r²SCAN+rVV10 gives NiN6H12O4 in C2/m a cell volume per atom of 7.8 Å^3/atom. DFT-LDA predicts that Mn2Fe2Ni in Fmm2 (remark: doubtful: it includes the strain energy of another functional's geometry) has an E_form of 0.14 eV atom⁻¹. HSE06@PBE gives a nanosheet of ordered GaTe0.5Se0.5 (remark: doubtful) an ionisation energy of 5.95 eV. SCAN predicts that ordered Zr0.5Ti0.5N in P-6m2 (under biaxial strain of +1.5% in the (0001) plane, other dimensions fixed) has a near-Fermi-level density of states (DOS, window half-width ≈ 0.2 eV) of 0.272 states/eV per atom, an elastic strain energy of 10.71 meV/atom and an avg. in-plane stress (+ = tension) of 9.416 GPa. DFT (PBEsol) gives beta-PbO2 in P42/mnm a cell volume per atom of 14.2 Å^3/atom. When it is measured, the volume is 13.88 Å³/atom (diffraction). DFT (PBEsol) gives BaSr2Ti3O9 in P-3m1 a second-order elastic constant C33 of 340.0 GPa, a second-order elastic constant C44 of 114.5 GPa, a Poisson's ratio from the Hill-averaged bulk and shear moduli of 0.239, a longitudinal sound speed in the polycrystalline material of 7.837 km/s, a polycrystalline shear wave velocity of 4.591 km/s and an elastic Debye temperature θD of 661.4 K. GW (G0W0@PBE) gives LiZnN in F-43m (+0.8% biaxial strain in the (110) plane) a calculated energy gap of 1.33 eV. Experiment gives unstrained LiZnN (F-43m) a band gap of 1.98 eV (photoacoustic spectroscopy). DFT (PBEsol) predicts that TaRuCo2 in P4/mmm has a compression modulus of 283 GPa. rev-vdW-DF2 predicts that TaWTe4 in P-6m2 has a cell length a of 3.604 Å, a c-axis lattice parameter of 13.96 Å, a density ρ of 9.250 g/cm³ and a mean nearest-neighbor separation of 2.770 Å. PBE+D3(BJ) predicts that Ga2SeTe2 in R-3m has a near-Fermi-level density of states (DOS, window half-width ≈ 0.2 eV) of 0.392 states/eV per atom. HSE06@PBE gives Ga5AlN6 in P31m a calculated energy gap of 3.34 eV. DFT (PBEsol) gives W2MoSi6 in C222 (+1.5% equibiaxial strain in (001)) a longest Si–X distance (X = first-shell neighbor) of 2.713 Å and an ε⊥ (normal to the (001) plane) of -0.932 %.